Compound & Symmetry & System & observed & Method & Remark & Result \\
\hline
Sc$_4$N$_2$Se$_3$ & C2/m, monoclinic & - & - & DFT-PBEsol & - & compression modulus 86 GPa \\
lanthanum orthoantimonate (LaSbO$_4$) & C2/c, monoclinic & (001) slab, 10.2 Å film & - & DFT-PBEsol & - & surface energy γ 1.07 J/m2 \\
ordered BaCu$_2$Te$_{0.25}$Se$_{1.75}$ & Pm, monoclinic & - & - & TASK & - & calculated band gap E$_g$ 1.43 eV \\
CsVSe$_2$ & C2/c, monoclinic & (001) slab, 8.0 Å film & - & r2SCAN+rVV10 & - & electron affinity 3.80 eV \\
ordered Sc$_5$Sb$_{1.5}$As$_{1.5}$ & P-62m, hexagonal & neutral Sc on the Sb site, 32-atom cell, from the pure elements & - & DFT (LDA) & doubtful: it includes the strain energy of another functional's geometry & energy of formation 3.64 eV \\
TaTi$_2$SiC$_4$ & P3m1, trigonal & B dopant on a C site (next to 3 Si and 1 Ta), 1 in 16 & - & DFT-HSE06 & - & density of electronic states g(E) within roughly 0.4 eV on either side of the Fermi level 0.189 states/eV per atom \\
ordered Ba$_{0.5}$Sr$_{0.25}$Ca$_{0.25}$ & F-43m, cubic & - & - & DFT-PBEsol & - & calculated band gap E$_g$ 0.00 eV \\
La$_4$GeAsS$_2$ & P2/m, monoclinic & neutral As on the S site (site 1 of 2), 32-atom cell & - & HISS & - & density of electronic states g(E) within roughly 0.4 eV on either side of the Fermi level 0.187 states/eV per atom \\
MgAg$_2$Cu & - & (110)-oriented film, about 11 Å thick & - & DFT-PBEsol & - & electron work function 4.33 eV \\
ScSeS & P-1, triclinic & (100) slab, 11.2 Å film & - & DFT-HSE06 & - & electron affinity 3.47 eV \\
double perovskite Sr$_2$CaWO$_6$ & P2$_1$/c, monoclinic & S dopant on an O site (site 1 of 3), 1 in 24 & undoped Sr2CaWO6 (double perovskite, P21/c): band gap 3.51 eV (powder, optical gap quoted from earlier work) & DFT-HSE06 & - & calculated widest band gap in the vicinity of the Fermi level 3.814 eV; calculated energy gap between occupied and unoccupied states 3.814 eV \\
AuCu4Ag2In2 & C2/m & - & - & r2SCAN+SOC & - & formation energy from the elements 0.00 eV atom⁻¹ \\
ordered AgInS$_{0.5}$TeSe$_{0.5}$ & C2, monoclinic & - & - & DFT-HSE06 & - & volume 30.2 Å³ per atom \\
Ta$_5$Nb$_2$Ni$_6$ & R-3m, rhombohedral & (10-11) slab, 12.5 Å film & - & DFT-PBEsol & - & calculated band gap E$_g$ 0.00 eV \\
Au4 Ce1 Ga1 Zn1 & #119 & - & - & MACE-MPA-0 (machine-learned potential) & - & G$_{VRH}$ 15.00 GPa; VRH Young's modulus 42.81 GPa; highest Γ-point phonon frequency of the simulation cell 188.0 1/cm; Voigt-Reuss-Hill Poisson ratio ν$_{VRH}$ 0.427; longitudinal sound velocity v$_l$ (polycrystalline) 3.007 km/s; aggregate shear-wave velocity V$_S$ 1.072 km/s \\
Co2 Er1 Ge2 & #139 & - & - & DFT-HSE06 & - & calculated band gap E$_g$ 0.00 eV \\
Cs2KI3 & P-3m1 & - & - & DFT-PBEsol & - & elastic Debye temperature θ$_D$ 102.5 K \\
Ag$_2$SnSe$_3$ & Fdd2, orthorhombic & Cd dopant on an Ag site (site 1 of 3), 1 in 8 & - & optB86b-vdW & doubtful: it includes the strain energy of another functional's geometry & ΔE$_{sub}$ -0.47 eV \\
IrCo$_4$Al$_5$ & Cmmm, orthorhombic & (100) slab, 8.1 Å film & - & DFT-HSE06 & - & density of electronic states g(E) within roughly 0.2 eV on either side of the Fermi level 0.284 states/eV per atom \\
CsCoF3 & P63/mmc & (11-20) surface, 12.5 Å film & - & DFT-HSE06 & doubtful: the run may have ended in a false, metastable or unconverged electronic or spin state & valence band maximum below the vacuum level 5.78 eV \\
LaBiAl$_2$O$_6$ & R3, rhombohedral & - & - & DFT-r2SCAN & - & a-axis lattice constant 5.371 angstrom; c lattice constant 13.15 angstrom \\
Na$_2$LiRhH$_6$ & Fm-3m, cubic & - & - & mBEEF & - & formation energy from the elements -0.43 eV atom⁻¹ \\
Hf$_2$NbGa & P4/mmm, tetragonal & - & - & PET-MAD-S 1.6 (machine-learned potential) & - & volume 19.2 Å³ per atom \\
Au3InSb2 & I4/mmm & (100) surface, 7.9 Å film & - & PET-OMAD-S (machine-learned potential) & - & surface energy γ 0.65 J/m2 \\
Na$_3$Ca$_3$InP$_4$ & P6$_3$mc, hexagonal & neutral Ca on the Na site, 44-atom cell, from the pure elements & - & DFT-r2SCAN & - & energy of formation -0.18 eV \\
MgRh$_2$ & Fd-3m, cubic & Ca dopant on a Mg site, 1 in 8 & - & DFT-PBEsol & - & ΔE$_{sub}$ -0.51 eV \\
Hf$_2$CoNi$_6$ & C2/m, monoclinic & (001) slab, 17.8 Å film & - & DFT-r2SCAN & - & surface energy γ 2.40 J/m2 \\
Nb$_3$V$_4$Sn$_2$ & P-3m1, trigonal & - & - & r2SCAN+SOC & doubtful: it includes the strain energy of another functional's geometry & formation energy from the elements -0.08 eV atom⁻¹ \\
Ir2Pt & Cmcm & (001) surface, 9.6 Å film & - & DFT-r2SCAN & - & surface energy γ 2.74 J/m2 \\
ordered Ba$_{0.5}$Ca$_{0.5}$As & P-6m2, hexagonal & (11-20) slab, 11.8 Å film & - & DFT-HSE06 & - & surface energy γ 0.78 J/m2 \\
Cu6InSi & Pmm2 & neutral H interstitial, 32-atom cell, from the pure elements & - & optPBE-vdW & doubtful: it includes the strain energy of another functional's geometry & energy of formation 0.98 eV \\
Ti$_3$W$_2$Zn & - & (110)-oriented film, about 9 Å thick & - & BLYP & - & density of electronic states g(E) within roughly 0.2 eV on either side of the Fermi level 1.294 states/eV per atom \\